DFT results

* Co₂NBr (P3m1): DFT-PBE (remark: doubtful) V/N 14.5 Å³ per atom
* α-quartz silicon(IV) oxide (P3₂21): DFT-PBE V/N 13.4 Å³ per atom; vs measured: volume 12.56 Å³/atom (diffraction)
* NiFe (R-3m), (0001) in-plane biaxial strain of +1.5%: EAM (force field) V/N 11.5 Å³ per atom; vs measured: unstrained NiFe (P4/mmm): volume 11.49 Å³/atom (diffraction)
* Rb2PdCl4 (P4/mmm), +2.4% biaxial strain in the (001) plane: DFT-PBE V/N 35.2 Å³ per atom
* SnSi3O8 (Cmmm), -1.6% uniaxial strain along [001]: DFT (LDA) V/N 8.6 Å³ per atom
* NiCuAl6 (P-6m2): PET-OMat-S (machine-learned potential) V/N 15.2 Å³ per atom
* TaVO₅ (P2₁/m), P = 4.5 GPa: DFT-PBEsol V/N 12.5 Å³ per atom; vs measured: TaVO5 (Pnma) at ambient pressure: volume 16.19 Å³/atom (diffraction)
* ordered Si₀.₅Ge₀.₅ (P-3m1), (11-20) in-plane biaxial strain of +1.6%: Tersoff (force field) V/N 21.8 Å³ per atom